Calculated properties

1. GaAlP2 in I-42d: PBEsol atomic volume 20 A^3/atom
2. Heusler AlCu₂Hf in Fm3̄m, No. 225: LDA bulk elastic modulus 162 GPa
3. Fe₄Nb₄SbAs₃ in P4̄3m, No. 215: PBEsol bulk elastic modulus 201 GPa
4. Na₂O in Fm3̄m, No. 225, -2% uniaxial strain along [001]: PBE average electron effective mass 0.33 m0
5. Hg₄SeS₃ in P4̄3m, No. 215: PBE mixing energy relative to HgS and HgSe in the F4̄3m structure 3.978 meV/atom
6. TiS₂ in I4₁/amd, No. 141: revTPSS (remark: doubtful) electronic density of states near the Fermi level (within about 0.2 eV) 0.184 states/eV per atom
7. MoWSi4 in Cmmm: PBEsol density 8.150 g/cm^3, average nearest-neighbour interatomic distance 2.590 angstrom, unit-cell edge length a 4.520 angstrom, b lattice parameter 7.818 angstrom, unit cell dimension c 4.522 angstrom, avg. NN distance at the Mo site (10 neighbors) 2.606 angstrom
8. BN in F-43m: PBEsol atomic volume 6 A^3/atom [experiment: volume 5.91 Å³/atom (diffraction)]